DFT results

compound	space group	case	functional	remark	calculated band gap [eV]	measured
rhombohedral CdGa2PbO6 (cadmium gallium lead oxide)	#148	at p = 3 GPa	WC	-	1.11	-
rhombohedral NiCu3 intermetallic	#166	+2% isotropic strain within the (0001) plane	DFT-PBEsol	-	0.00	unstrained Cu0.75Ni0.25 (alloy, Fm-3m): band gap 0 eV (metallic, no gap)
orthorhombic Fe2IrNi3B6 (iron iridium nickel boride)	#38	-	DFT (r2SCAN)	-	0.00	-
cubic perovskite CsCaF3	#221	-	GW (G0W0@PBE)	-	10.52	-
monoclinic BiSb (bismuth antimonide)	#11	-	r2SCAN+rVV10	-	0.00	-
trigonal InGaP2 (indium gallium phosphide)	#156	biaxially strained by +1.6% in the (0001) plane, cell otherwise fixed	DFT (LDA)	-	0.18	unstrained Ga0.5In0.5P (alloy, F-43m): band gap 1.9 eV (298 K, direct, random alloy (disordered Ga/In))
rhombohedral ScLaBiRuO6	#146	-	BLYP	-	0.00	-
monoclinic GeSi3	#8	-	HSE06@PBE	-	1.08	-
orthorhombic PAsO4	#62	-2.4% isotropic strain within the (001) plane	HSE06@PBE	-	6.30	-
trigonal LiCrAsBr	#156	-	HSEsol	-	1.06	-
trigonal MoTiSTe3	#156	-	PBE+D3(BJ)	-	0.00	-
trigonal Ge5C7	#156	at p = 4 GPa	GFN1-xTB (tight binding)	-	0.00	-
orthorhombic FeGeSi	#69	-	DFT-PBEsol	-	0.00	-
orthorhombic WSnO4 (tungsten tin oxide)	#52	-1.2% isotropic strain within the (010) plane	HSE06@PBE	-	1.82	unstrained WSnO4 (α (orthorhombic), Pnna): band gap 1.7 eV (indirect, approximate)
WC-type NbN	-	+1.5% isotropic strain within the (0001) plane	LAK	-	0.00	unstrained NbN (phase not stated): band gap 0 eV (a metal, no gap)
monoclinic ZnGeO3	#12	with the lattice vectors of ZnSnO3	DFT (LDA)	doubtful: the gap is so narrow that the bands may be crossed or inverted	0.05	-
trigonal Ca3P2 (calcium phosphide)	#164	+2% axial strain along [11-20] at fixed cross-section	DFT (LDA)	-	0.84	-
hexagonal TiMoN2 (titanium molybdenum nitride)	#194	with the lattice vectors of WMoN2	DFT-PBE	-	0.00	-
monoclinic NbMo5N6 (niobium molybdenum nitride)	#12	+3% uniaxial strain parallel to [001]	DFT (r2SCAN)	-	0.00	-
monoclinic W2NbCN2	#8	Cm chemical order, 44% hetero-pairs	DFT-PBE	-	0.00	-
rhombohedral SbFeO3	#161	+1% isotropic strain within the (0001) plane	hybrid DFT (HSE06)	-	3.12	-
trigonal LaYO3 (lanthanum yttrium oxide)	#156	-	DFT-PBE	-	4.09	-
δ-GaSe	P63mc	+1.5% biaxial strain in the (0001) plane	PBE0@PBE	-	1.75	GaSe (P63mc): band gap 3.0 eV (film, 2 layers, 77 K, scanning tunnelling spectroscopy)
trigonal HgZn2S2Se	#156	-	r2SCAN+D3(BJ)	-	1.09	-